DFT results

- LaNbF7 [P21]: HSE06+D3 (remark: the magnetic order is undecided) largest site-resolved magnetic moment 0.47 μ_B, magnetic polarization J 0.00 T, E(lowest non-FM order) − E(FM) -1 meV per magnetic atom
- TaNiO<sub>4</sub> [I4<sub>1</sub>md, no. 109]: r²SCAN+U largest site-resolved magnetic moment 1.17 μ_B, magnetic polarization J 0.18 T, E(lowest non-FM order) − E(FM) 38 meV per magnetic atom
- Pb<sub>2</sub>F<sub>3</sub> [Im-3m, no. 229]: r²SCAN+rVV10 (remark: the magnetic order is undecided) largest site-resolved magnetic moment 0.07 μ_B, magnetic polarization J 0.03 T, magnitude of the spin polarization at the Fermi level 54 %
- Al<sub>4</sub>CoFe<sub>3</sub> [P4/mmm, no. 123]: DFT-r2SCAN largest site-resolved magnetic moment 2.03 μ_B, magnetic polarization J 0.12 T, magnitude of the spin polarization at the Fermi level 11 %
- Fe<sub>6</sub>TaP<sub>4</sub> [P-6m2, no. 187]: DFT-r2SCAN largest site-resolved magnetic moment 2.06 μ_B, magnetic polarization J 0.00 T, magnitude of the spin polarization at the Fermi level 0.00 %
- Mo<sub>3</sub>VMgN<sub>6</sub> [P-6c2, no. 188]: DFT-PBEsol largest site-resolved magnetic moment 0.82 μ_B, magnetic polarization J 0.11 T, magnitude of the spin polarization at the Fermi level 98 %, E(lowest non-FM order) − E(FM) 17 meV per magnetic atom
- GaCr<sub>8</sub>Ge<sub>3</sub>C<sub>4</sub> [P6<sub>3</sub>/mmc, no. 194]: DFT-r2SCAN (remark: the magnetic order is undecided) largest site-resolved magnetic moment 2.14 μ_B, magnetic polarization J 0.00 T, magnitude of the spin polarization at the Fermi level 0.00 %, E(lowest non-FM order) − E(FM) -44 meV per magnetic atom
- MoTiCuS<sub>4</sub> [Imma, no. 74]: DFT-r2SCAN largest site-resolved magnetic moment 1.59 μ_B, magnetic polarization J 0.00 T, magnitude of the spin polarization at the Fermi level 0.00 %, E(lowest non-FM order) − E(FM) -163 meV per magnetic atom
- Cu<sub>3</sub>CaO<sub>4</sub> [Cmmm, no. 65]: r²SCAN+U+rVV10 largest site-resolved magnetic moment 0.63 μ_B, magnetic polarization J 0.00 T, E(lowest non-FM order) − E(FM) -150 meV per magnetic atom
- MgCo3Zn2 [P3m1]: DFT-r2SCAN (remark: the magnetic order is undecided) largest site-resolved magnetic moment 1.96 μ_B, magnetic polarization J 0.80 T, magnitude of the spin polarization at the Fermi level 44 %, E(lowest non-FM order) − E(FM) 0.0 meV per magnetic atom
- pyrite-type cobalt ditelluride: r²SCAN+rVV10 largest site-resolved magnetic moment 1.10 μ_B, magnetic polarization J 0.18 T, magnitude of the spin polarization at the Fermi level 83 %, E(lowest non-FM order) − E(FM) 119 meV per magnetic atom
- ZrGdO4 [No. 55]: DFT-r2SCAN largest site-resolved magnetic moment 6.87 μ_B, magnetic polarization J 0.00 T, E(lowest non-FM order) − E(FM) -2 meV per magnetic atom
- Fe6Sn2C [P-3m1]: DFT-r2SCAN largest site-resolved magnetic moment 2.46 μ_B, magnetic polarization J 0.00 T, magnitude of the spin polarization at the Fermi level 0.00 %, E(lowest non-FM order) − E(FM) -10.9 meV per magnetic atom
- Sc2Mn5 [P1]: DFT-r2SCAN largest site-resolved magnetic moment 3.96 μ_B, magnetic polarization J 0.00 T, magnitude of the spin polarization at the Fermi level 0.00 %, E(lowest non-FM order) − E(FM) -186 meV per magnetic atom
- IrLi<sub>2</sub>TeSe<sub>5</sub> [P2<sub>1</sub>/c, no. 14]: DFT-HSE06 largest site-resolved magnetic moment 0.18 μ_B, magnetic polarization J 0.06 T
- Rh<sub>4</sub>MnLa<sub>2</sub>B<sub>4</sub> [Fmmm, no. 69]: DFT-r2SCAN largest site-resolved magnetic moment 2.52 μ_B, magnetic polarization J 0.00 T, magnitude of the spin polarization at the Fermi level 0.00 %, E(lowest non-FM order) − E(FM) -69 meV per magnetic atom
- AmFe2 [Fd-3m]: DFT-r2SCAN largest site-resolved magnetic moment 6.51 μ_B, magnetic polarization J 0.52 T, magnitude of the spin polarization at the Fermi level 88 %, E(lowest non-FM order) − E(FM) -279 meV per magnetic atom [measured: ordered moment = 1.7 μB (polycrystal, for Fe, polarized neutron diffraction), saturation moment per atom = 1.043 μB (polycrystal, 4.2 K, Faraday magnetization up to 80 kOe)]
- MoSbO<sub>4</sub> [I4<sub>1</sub>md, no. 109]: r²SCAN+U largest site-resolved magnetic moment 1.68 μ_B, magnetic polarization J 0.00 T, E(lowest non-FM order) − E(FM) -39 meV per magnetic atom
- Sr2Ti2AsF5 [P2/c]: r²SCAN+U largest site-resolved magnetic moment 1.44 μ_B, magnetic polarization J 0.00 T, magnitude of the spin polarization at the Fermi level 13 %, E(lowest non-FM order) − E(FM) -5 meV per magnetic atom
- Y2W2O7 [C2/m]: r²SCAN+U (remark: the magnetic order is undecided) largest site-resolved magnetic moment 1.46 μ_B, magnetic polarization J 0.00 T, E(lowest non-FM order) − E(FM) -7 meV per magnetic atom
- hexagonal MnNiGa [P63/mmc]: DFT-r2SCAN largest site-resolved magnetic moment 3.75 μ_B, magnetic polarization J 1.19 T, magnitude of the spin polarization at the Fermi level 3 %, E(lowest non-FM order) − E(FM) 77 meV per magnetic atom
- Au<sub>2</sub>CoTe<sub>5</sub> [P-1, no. 2]: r²SCAN+rVV10 (remark: the magnetic order is undecided) largest site-resolved magnetic moment 1.11 μ_B, magnetic polarization J 0.03 T, magnitude of the spin polarization at the Fermi level 21 %, E(lowest non-FM order) − E(FM) 2 meV per magnetic atom
- MnAl2 [P4/mmm]: DFT-r2SCAN largest site-resolved magnetic moment 2.35 μ_B, magnetic polarization J 0.00 T, magnitude of the spin polarization at the Fermi level 0.00 %, E(lowest non-FM order) − E(FM) -41.7 meV per magnetic atom
- chalcanthite (CuSO<sub>4</sub>·5H<sub>2</sub>O): r²SCAN+rVV10 (remark: the magnetic order is undecided) largest site-resolved magnetic moment 0.77 μ_B, magnetic polarization J 0.07 T, E(lowest non-FM order) − E(FM) 0.0 meV per magnetic atom